Calculated properties

1. Co3PdPt2 (space group Amm2), spins ferromagnetic: DFT (r2SCAN) calculated band gap 0.0 eV
2. PdMn5 (space group P-3m1): PET-OMat-S (machine-learned potential) enthalpy of formation 0.1 eV per atom
3. Al4Ga2P5As (space group P3m1): MGGAC calculated direct band gap 2.846 eV
4. ordered In0.4Ga0.6As (space group Cm): DFT (r2SCAN) average electron effective mass 0.03 m_0
5. CrNaTe2 (space group R-3m): DFT (r2SCAN) largest local magnetic moment (spin contribution) 3.324 μB
6. V3Te4 (space group C2/m), +4.5% shear deformation between [100] and [010]: BEEF-vdW total magnetic moment per atom 0.3 μB/atom
7. AgH2PO4 (space group Fdd2): mBEEF (remark: doubtful: it includes the strain energy of another functional's geometry) enthalpy of formation -1.6 eV per atom
8. VO2 (space group C2/m): DFT (r2SCAN) volumetric mass density 4.484 g/cm3, average nearest-neighbour interatomic distance 1.871 angstrom, unit-cell edge length a 13.92 angstrom, b lattice parameter 2.830 angstrom, c 4.698 angstrom, lattice parameter β (conventional cell) 95.46 degrees [experiment: VO2 (P21/c): density 4.65 g/cm³ (specific gravity)]
9. TiTaCr2N4 (space group Pmm2), at 4.5 GPa: hybrid DFT (HSE06) (remark: doubtful) total magnetic moment per atom 0.4 μB/atom
10. AlSnMn2 (space group P4/mmm): DFT (r2SCAN) (remark: doubtful: it relaxed to a cell whose proportions differ from the given one's by over 8%) atomic volume 16 Å³ per atom
11. Ti3SrBa2O9 (space group Cm): DFT (r2SCAN) (remark: doubtful: it includes the strain energy of another functional's geometry) enthalpy of formation -3.5 eV per atom
12. NaLi2AgI4 (space group Ama2): hybrid DFT (HSE06) calculated band gap 3.9 eV
13. BiAuO2 (space group P21/m): PBEsol+U+D3 harmonic average of the effective mass of holes over crystal directions 0.840 m_0
14. C7H16F3NO3S (space group P-1), under 2 GPa pressure: r2SCAN+D3(BJ) (remark: doubtful) harmonic average of the effective mass of holes over crystal directions 8.076 m_0
15. RuNi2Cu2 (space group Imm2): DFT (r2SCAN) atomic volume 12 Å³ per atom
16. ScPb2TaO6 (space group P21/c), at 6 GPa: optB88-vdW calculated direct band gap 2.715 eV
17. PtNi5Co4 (space group Amm2), +1.8% shear deformation between [100] and [001]: DFT (r2SCAN) total magnetic moment per atom 1.1 μB/atom
18. WO3 (space group P-421m), (110) plane strained biaxially by +1.5%, remaining dimensions unchanged: LAK (remark: doubtful) harmonic average of the effective mass of holes over crystal directions 1.718 m_0
19. LaSF (space group P4/nmm): GW (G0W0 from PBE) calculated direct band gap 2.675 eV [experiment: optical gap 2.8 eV (at an unstated temperature)]
20. AlFe2Si (space group P4/mmm): MACE-MPA-0 (machine-learned potential) B0 226 GPa
21. ordered ZrSb0.5P0.5 (space group P63/mmc): N12 enthalpy of formation -1.3 eV per atom
22. Nb2FeS6 (space group Cc): PET-OMat-S (machine-learned potential) (remark: doubtful: it includes the strain energy of another functional's geometry) enthalpy of formation -0.8 eV per atom
23. AlNiFeTi (space group F-43m): DFT (r2SCAN) (remark: doubtful) total magnetic moment per atom 0.2 μB/atom
24. Th3P4-type La3Te4, -1% [110] uniaxial strain: hybrid DFT (HSE06) DOS near EF (about ±0.4 eV) 0.619 states/eV per atom